When CdSbBr2 in No. 164 is calculated with r2SCAN+D4, averaged at 300 K, the mean hole effective mass m_h* is 0.37 m_e.
We ran r2SCAN meta-GGA on RbCaRhH6 in F-43m and found that its maximum thickness-extensional electromechanical coupling k_t² is 26.6 %, its maximum longitudinal piezoelectric constant e_33 is 1.40 C/m², its maximum effective transverse piezoelectric coefficient e31,f is 2.21 C/m², its highest thin-film figure of merit for energy harvesting (e31,f²/ε) is 25.4 GPa, its hydrostatic piezoelectric coefficient d_h is 0.0 pC/N and its maximum thickness-shear electromechanical coupling coefficient k² is 67.9 %.
When AcNiSi3 in No. 119 is calculated with DFT (PBEsol), the density is 6.98 g/cm³ and the N(E_F) is 0.28 per eV per atom.
When AgLuS2 in No. 109 is calculated with r2SCAN meta-GGA, the density is 6.85 g/cm³, the energy above the lowest-energy combination of other phases is 22 meV atom⁻¹ and the cohesive energy is 4.77 eV/atom.
When ThNF in No. 129 is calculated with an optimally tuned hybrid with spin-orbit coupling, the computed VBM–CBM gap is 4.35 eV. As measured, ThNF (R-3m) has a band gap of 3.0 eV (approximate experimental value).
When PaRuSn in No. 12 is calculated with r2SCAN meta-GGA, the density is 10.77 g/cm³, the energy above the lowest-energy combination of other phases is -46 meV atom⁻¹, the cohesive energy is 5.89 eV/atom and the N(E_F) is 0.08 per eV per atom.
We ran HSE06 hybrid DFT on Cs2LiBiF6 in Fm-3m and found that its cell volume per atom is 18.2 Å³ per atom.
When BaCd2As2 in No. 194 is calculated with r2SCAN+rVV10, averaged at 300 K, the mean hole effective mass m_h* is 0.16 m_e.
We ran r2SCAN meta-GGA on PrBiO3 in Pnma (remark: without LO-TO splitting) and found that its ω_max(Γ) is 541 cm^-1.
We ran r2SCAN meta-GGA on Cs6W2MoO12 in Fddd and found that its electronic contribution to the dielectric constant is 2.54, its frequency of the lowest Γ-point optical mode is -14 cm^-1 and its highest zone-centre vibrational frequency including the LO shift is 933 cm^-1.
We ran r2SCAN+rVV10 on AcTeSe in No. 129 and found that its density is 7.78 g/cm³, its cohesive energy is 4.92 eV/atom and its N(E_F) is 0.167 per eV per atom.
We ran r2SCAN+rVV10 on SnO2 in No. 12 (remark: without LO-TO splitting) and found that its ω_max(Γ) is 772 cm^-1. Measurements on SnO2 (rutile, P42/mnm) find a highest zone-centre phonon of 779.2 cm⁻¹ (powder, Raman).